First-principles data

## hexagonal InSc3
B3LYP results
Debye temperature (ΘD): 346 K
lab value: Debye temperature = 343 K (from elastic constants, sound velocity)

## FeCuSe2 (P-42m)
revPBE results
mean atomic volume: 23 A^3/atom
lab value: FeCuSe2 (P-42c): volume = 21.12 Å³/atom (diffraction)

## bcc Mo
LAK results
effective isotropic shear modulus μ: 119 GPa
polycrystalline elastic modulus E: 307 GPa
polycrystalline Poisson's ratio ν: 0.294
C11: 459 GPa
C12: 144 GPa
C13: 144 GPa
lab value: shear modulus = 116 GPa (bcc), Young's modulus = 324 GPa (bcc, 298 K), Poisson's ratio = 0.31 (polycrystal, arc-cast), C11 = 460 GPa (bcc, single crystal, 298 K), C12 = 163 GPa (body-centered cubic, quoted earlier experiment)

## orthorhombic Ag2SO4 (Fddd)
revPBE+D3 results
mean atomic volume: 14 A^3/atom
lab value: volume = 13.40 Å³/atom (diffraction)

## marcasite-type RuP2 (Pnnm), structure from r2SCAN relaxation
HISS results
calculated band gap: 1.3 eV
lab value: band gap = 1.0 eV (powder, 300 K, handbook value)

## antifluorite Na2Te
vdW-DF-cx results
mean atomic volume: 33 A^3/atom
lab value: volume = 32.42 Å³/atom (diffraction)

## Lu7CsS11 (Cmce)
PBEsol results
mean atomic volume: 24 A^3/atom
lab value: volume = 25.13 Å³/atom (293 K, diffraction)

## kamiokite (Mo3Fe2O8)
PBEsol results
E_form: -1.7 eV/atom

## FeB-type LaSi (Pnma)
HSE06 results
E_form: -0.8 eV/atom
lab value: formation enthalpy = -130 kJ/mol (298 K)

## Al6BeO10 (P21/c)
revTPSS results
E_form: -3.1 eV/atom
lab value: Al6BeO10 (phase not stated): formation enthalpy = -5619.1 kJ/mol, or -3.4258 eV/atom (298 K)

## Ga5Gd3O12 garnet
PBEsol results
length of lattice vector a: 12.349 Å
lab value: a = 12.376 Å (garnet, high-purity stoichiometric)

## RbCoF3 (Pm-3m)
r2SCANh results
remark: in its own antiferromagnetic order
net spin moment: 0.0 Bohr magnetons per atom

## Gd-211 (CuGd2BaO5)
B3LYP results
remark: in its own antiferromagnetic order
net spin moment: 0.0 Bohr magnetons per atom

## Cr2SiO4 (Fddd)
r2SCANh results
remark: in its own antiferromagnetic order
net spin moment: 0.0 Bohr magnetons per atom

## Cu2CsI3 (Cmcm)
SCAN results
length of lattice vector a: 10.097 Å
unit-cell parameter b: 13.329 Å
lattice parameter c: 6.251 Å
lab value: a = 10.548, b = 13.172, c = 6.097 Å (diffraction, on the paper's own axes)

## trigonal Se (P3221)
HSEsol results
mean atomic volume: 27 A^3/atom
lab value: volume = 26.10 Å³/atom (diffraction)